First-principles data

PBE run on TaSi2 (Cmcm) finished: D(E) averaged from about 0.2 eV below to about 0.2 eV above EF = 0.422 states/eV per atom
PBEsol run on orthorhombic RuCo2PtAl4 (Cmmm) finished: largest Ru–ligand distance in the first coordination shell = 2.547 Å
LDA run on InSbTe3, 2D sheet, in the BiSbTe3 lattice (remark: doubtful) finished: workfunction = 5.41 eV
LAK run on PtPdNi2Si4 (Pm), +1% biaxial strain in the (010) plane finished: D(E) averaged from about 0.2 eV below to about 0.2 eV above EF = 0.305 states/eV per atom
SevenNet-0 (machine-learned potential) run on YScIn2N4 (Cm) (remark: without LO-TO splitting) finished: highest Γ-point phonon frequency = 542 cm⁻¹
rev-vdW-DF2 run on monoclinic iron phosphorus trisulfide (C2/m) (remark: not the ground state; doubtful: the gap is so narrow that the bands may be crossed or inverted) finished: calculated energy gap = 0.11 eV
r2SCAN run on orthorhombic Au4CuIn2Sn (Pmm2), under an applied pressure of 4 GPa finished: largest In–ligand distance in the first coordination shell = 3.611 Å, dilatation ΔV/V = -4.299 %
r2SCAN run on cubic AuScZn2 (Fm-3m) finished: D(E) averaged from about 0.2 eV below to about 0.2 eV above EF = 0.288 states/eV per atom, average Fermi velocity = 6.922 10⁵ m/s
PBEsol run on hexagonal K2Hg2AsSb (P-6m2) finished: atomic volume = 31.8 Å³ per atom
PBEsol run on MgScGe2 (Amm2), +1.6% biaxial strain in the (001) plane finished: largest Sc–ligand distance in the first coordination shell = 3.002 Å, out-of-plane strain normal to (001) = -0.701 %
WC run on stishovite (silica) (P42/mnm) finished: calculated Eg^dir = 5.620 eV [experiment: optical gap = 8.75 eV (single crystal, 290 K, optical absorption threshold)]
HSE06 run on monoclinic Mg4CuGaO6 (P2/m), under an applied pressure of 8 GPa finished: calculated Eg^dir = 2.331 eV